Task: estimate the HSE result for SrCu<sub>2</sub>O<sub>2</sub> (strontium copper oxide) (I4<sub>1</sub>/amd, tetragonal) ((100) in-plane biaxial strain of -1%).
Answer: lattice constant c 9.736 Å, calculated density 5.561 g/cm³, average nearest-neighbor distance 1.956 Å, smallest first-neighbour distance of oxygen 1.836 Å, longest O–neighbour distance in the first coordination sphere 1.843 Å and strain perpendicular to the (100) plane 1.078 %
Measurements on unstrained SrCu2O2 (I41/amd) find a = 5.469, c = 9.826 Å (powder) and a density of 5.51 g/cm³ (single crystal, direct density measurement).

Q: What does HSE give for In<sub>4</sub>Ga<sub>2</sub>AlAs<sub>7</sub> (indium gallium aluminum arsenide) (C2, monoclinic) ((001) in-plane biaxial strain of +0.8%)?
A: The volume per atom is 26 Å³/atom.

Q: What does r2SCAN-L give for the Ca-Mg-Co compound CaMgCo<sub>4</sub> (F-43m, cubic)?
A: The formation energy from the elements is 0.0 eV per atom.

Task: estimate the r2SCAN+SOC result for La<sub>2</sub>O<sub>5</sub>Si (C2/c, monoclinic).
Answer: conduction-band effective mass 0.79 m0